First-principles data

Calculations on the (001) facet of Rb3AuSn4 in Pmmn (thickness t = 13.1 Å) with hybrid DFT (HSE06) yield a computed minimum direct band gap of 0.565 eV.
Calculations on the (010) facet of ordered Sn0.2Ge0.8Te in Cm (thickness t = 6.3 Å) with rVV10 yield a computed minimum direct band gap of 0.435 eV.
With DFT (LDA), we obtain for the (11-20) facet of MgCdZnSe3 in P3m1 (thickness t = 6.2 Å) a computed minimum direct band gap of 1.815 eV.
Calculations on Li2SnF6 in P42/mnm with DFT (r2SCAN) yield a computed minimum direct band gap of 6.126 eV.
Calculations on the (010) facet of ScCoP in Pnma (thickness t = 3.7 Å) with HISS yield a computed minimum direct band gap of 0.944 eV.
With hybrid DFT (HSE06), we obtain for Sr2Zr3O8 in C2/m a computed minimum direct band gap of 5.771 eV.
With hybrid DFT (HSE06), we obtain for the (110) surface of Cs2ThH2S4 in P-1 (6.5 Å film) a computed minimum direct band gap of 3.470 eV.
With HSE12s, we obtain for the (100) surface of Ca3N2 in C2/m (4.9 Å film) a computed minimum direct band gap of 0.836 eV. As measured, bulk Ca3N2 (α, anti-bixbyite, Ia-3) has a band gap of 1.55 eV.
Calculations on the (10-10) facet of MgSc2SnO6 in P-3m1 (thickness t = 8.7 Å) with r2SCAN+D3(BJ)-ATM yield a computed minimum direct band gap of 1.943 eV.
With hybrid DFT (HSE06), we obtain for the (010) facet of Ag2AuGaF6 in C2/m (thickness t = 4.3 Å) a computed minimum direct band gap of 3.511 eV.
With GW (G0W0@PBEsol), we obtain for the (010) facet of α-PbO2-type MgF2 (thickness t = 5.6 Å) (remark: doubtful) a computed minimum direct band gap of 11.36 eV. In the lab, bulk MgF2 (P42/mnm) shows a band gap of 12.2 eV.
With PBE0@PBE, we obtain for the (11-20) surface of CdZn2Se3 in P3m1 (4.1 Å film) a computed minimum direct band gap of 3.863 eV.
Calculations on the (110) surface of LaYSc2O6 in Pmn21 (9.3 Å film) with hybrid DFT (HSE06) yield a computed minimum direct band gap of 4.494 eV.
Calculations on the (110) facet of CaPtH4 in Immm (thickness t = 12.0 Å) with DFT (r2SCAN) yield a computed minimum direct band gap of 2.554 eV.
With hybrid DFT (HSE06), we obtain for the (11-20) surface of BaMgBiH in P3m1 (4.8 Å film) a computed minimum direct band gap of 1.771 eV.
With sX-LDA, we obtain for a slab model of the (010) surface of SrTa2O6 (slab thickness of about 8 Å, surface indexed in the ordered cell) a computed minimum direct band gap of 4.955 eV.
Calculations on the (100) facet of CsAuH3 in I4/mmm (thickness t = 12.5 Å) with hybrid DFT (HSE06) yield a computed minimum direct band gap of 4.159 eV.
Calculations on the (100) facet of BeGeN2 in Pna21 (thickness t = 12.9 Å) with hybrid DFT (HSE06) yield a computed minimum direct band gap of 2.761 eV. In experiments on bulk BeGeN2 (Pmc21), the band gap is 4.9 eV (powder, diffuse reflectance).
Calculations on the (11-20) surface of In3Al2N4As in R3m (5.3 Å film) with hybrid DFT (HSE06) yield a computed minimum direct band gap of 1.214 eV.
Calculations on the (11-20) surface of Ga5N2P2Sb in R3m (7.3 Å film) with hybrid DFT (HSE06) yield a computed minimum direct band gap of 0.639 eV.
Calculations on CsLi2BiBr6 in R-3 with hybrid DFT (HSE06) yield a computed minimum direct band gap of 4.277 eV and a directionally averaged hole effective mass (harmonic mean) of 2.498 m_e.
Calculations on Ag2In2GeO6 in C2/m with HISS yield a computed minimum direct band gap of 2.875 eV and a directionally averaged hole effective mass (harmonic mean) of 1.562 m_e.
With HSE06+D3, we obtain for a 2D slab of TeP2O6F2 in P-3 (2-layer slab) a computed minimum direct band gap of 5.270 eV.
With HISS+SOC, we obtain for RbSiH3 in P21/m a computed minimum direct band gap of 3.358 eV and a directionally averaged hole effective mass (harmonic mean) of 0.991 m_e.